Calculated properties

Formula; Space group; Theory; Result; measured
AlN; P4₂/mnm, No. 136; hybrid DFT (HSE06); calculated smallest direct band-gap energy Eg,dir 5.20 eV; AlN (F-43m): smallest direct gap = 5.93 eV (film, spectroscopic ellipsometry)
AlGe; P2/c, No. 13; DFT (r2SCAN); "ρ 4.23 g/cm3; energy relative to the most stable decomposition products 27 meV/atom; E_coh 3.71 eV atom⁻¹; electronic density of states at the Fermi level N(EF) 0.20 per eV per atom"; -